Computed values

PbSiC₂ in P3m1, (101̄0) in-plane biaxial strain of -1% | HSE06@PBE | calculated minimum direct energy gap 1.501 eV
27R-carborundum | HSE06 hybrid DFT | calculated minimum direct energy gap 4.205 eV; vs experimental value: SiC (3C, F-43m): smallest direct gap = 6.0 eV (298 K)
ZrWO₅ in Pm, under biaxial strain of +2% in the (001) plane, other dimensions fixed | GLLB-SC | calculated minimum direct energy gap 2.505 eV
Sn5Si3 in P-43m | HSE06 hybrid DFT | calculated minimum direct energy gap 0.260 eV
GeS, sheet, +2.4% biaxial strain in its plane | r2SCAN meta-GGA | calculated minimum direct energy gap 2.240 eV
ScY₂AlO₆ in R3 | HSE03 | calculated minimum direct energy gap 6.094 eV
WMo₂S₆ in Cm | GFN1-xTB (tight binding) | calculated minimum direct energy gap 1.202 eV
GaAlO₃ in R3c, (0001) in-plane biaxial strain of -1% | HSE06@PBE | calculated minimum direct energy gap 6.220 eV; vs experimental value: GaAlO3 (alloy, R-3c): band gap = 6.45 eV (film, XPS energy-loss onset)
TlInBi₂F₈ in Cm, +1% [100] uniaxial strain | TPSS | calculated minimum direct energy gap 3.726 eV
MgZnO2 in P-4m2, +1.5% shear strain between [100] and [001] | HSE06@PBE | calculated minimum direct energy gap 3.588 eV; vs experimental value: MgZnO2 (alloy, P63mc): band gap = 4.5 eV (film)
HfSnO₄ in R3̄m, at 10 GPa | HSE06@PBE | calculated minimum direct energy gap 4.677 eV
InGaN₂ in P3m1 | DFT (PBEsol) | calculated minimum direct energy gap 0.185 eV; vs experimental value: In0.5Ga0.5N (alloy, wurtzite, P63mc): band gap = 1.75 eV (film, 295 K, optical absorption)
CdZnSeTe in R3m, (101̄0) in-plane biaxial strain of -1.2% | DFT (PBE) | calculated minimum direct energy gap 0.640 eV
aluminium antimonide, (111) in-plane biaxial strain of +2.4% | GW (G₀W₀@PBE) | calculated minimum direct energy gap 1.751 eV; vs experimental value: unstrained AlSb (zincblende, F-43m): smallest direct gap = 2.4 eV
Cd₄Zn₂SeS₅ in P3m1 | DFT-LDA | calculated minimum direct energy gap 0.758 eV
CdBr2, sheet, on the lattice of CdCl2 | HSE06 hybrid DFT | calculated minimum direct energy gap 4.630 eV